First-principles data

DFT (PBE) run on HfSnSi2O8 [P2] (remark: doubtful) finished: hole mass (harmonic mean over directions) = 2.562 m_e
DFT (PBE) run on orthorhombic Hf7Sr [#25] (remark: without LO-TO splitting) finished: top optical phonon = 176 cm-1
DFT (PBE) run on tetragonal KLaNb2O6 [#123] finished: density of states within about 0.2 eV of the Fermi level = 0.291 states/eV per atom
DFT (PBEsol) run on hcp Mg [P63/mmc], +2% biaxial strain in the (0001) plane, other dimensions held finished: lowest optical phonon at the zone centre (negative if imaginary) = 129.4 cm⁻¹
rev-vdW-DF2 run on trigonal ordered W0.5Mo0.5Se2 [#164] finished: lattice constant a = 3.303 Å, lattice constant c = 26.11 Å, density = 8.020 g/cm³, mean distance to the nearest neighbour = 2.543 Å, shortest distance from Se to its first shell of neighbours = 2.539 Å, longest distance from Se to its first shell of neighbours = 2.546 Å
DFT (PBEsol) run on orthorhombic Hf2MgNb [#25] (remark: doubtful: it includes the strain energy of another functional's geometry) finished: energy of formation = 0.21 eV/atom
AM05 run on WZ AlAs finished: computed band gap = 1.78 eV; vs experiment: AlAs (F-43m): band gap = 2.15 eV (300 K)
r2SCAN+rVV10 run on Ba2FeMoSe6 [I4/m], at 4.5 GPa finished: net moment = 0.39 μB/atom
DFT-LDA run on paraguanajuatite (Bi2Se3), (0001)-plane biaxial strain: +1% finished: lowest optical phonon at the zone centre (negative if imaginary) = 45.74 cm⁻¹
DFT (PBEsol) run on hexagonal AsBiHf3PRu3 [#174], pressurized to 2.5 GPa finished: volume = 16.4 Å³/atom
DFT (PBEsol) run on hexagonal N2NbV [#187] finished: density of states within about 0.4 eV of the Fermi level = 0.330 states/eV per atom
LAK run on orthorhombic NbSi2Ti [#65], (001)-plane biaxial strain: +1.2% finished: volume = 15.8 Å³/atom
r2SCAN meta-GGA run on MnO2 [Fd-3m] (remark: not the ground state) finished: shear modulus (Hill average) = 75.38 GPa, Young's modulus (Hill average) = 185.9 GPa, elastic constant C11 = 187.1 GPa, elastic constant C12 = 80.63 GPa, elastic constant C44 = 95.15 GPa, largest spin moment on one atom = 2.923 μB; vs experiment: MnO2 (rutile, P42/mnm): ordered moment = 2.34 μB (for Mn, neutron scattering)
AM05 run on tetragonal ordered Hf0.5Zr0.5SiO4 [#119], +1% uniaxial strain parallel to [001] finished: computed band gap = 4.44 eV
DFT (PBEsol) run on orthorhombic CaCo2O4 [#62], +1% uniaxial strain parallel to [100] finished: energy relative to the unstrained cell = 0.723 meV/atom, uniaxial stress, positive in tension = 2.707 GPa
HSE06 hybrid DFT run on ordered Sn0.5Si0.5S0.5Se1.5, atomically thin sheet finished: computed smallest direct gap = 1.383 eV